Computed values

At the HSE level, Cs2 K2 P2 Zn1 (space group R-3m) shows a volume of 39 Å3/atom.
According to r²SCAN+rVV10, MgZrRu4 (space group F-43m) has a volume of 16 Å3/atom.
According to LDA, O2 Te1 Y2 (space group I4/mmm) has a volume of 18 Å3/atom.
According to SevenNet-l3i5 (machine-learned potential), Ba2 Ca1 Pb1 Te4 (space group P2/m) has a volume of 39 Å3/atom.
In experiments on Au2 Nb1 (P6/mmm), the volume is 16.89 Å³/atom (diffraction). At the vdW-DF3-opt1 level, Au2 Nb1 (space group I4/mmm) shows a volume of 17 Å3/atom.
At the HSE level, Al3 Pd1 Ta1 Ti1 (space group Amm2) shows a volume of 16 Å3/atom.
At the GGA-PBEsol level, As1 Au2 S4 Sb1 (space group P1) shows a volume of 24 Å3/atom.
As measured, AgInO2 (R-3m) has a volume of 14.63 Å³/atom (diffraction). According to MACE-MPA-0 (machine-learned potential), delafossite AgInO2 has a volume of 16 Å3/atom.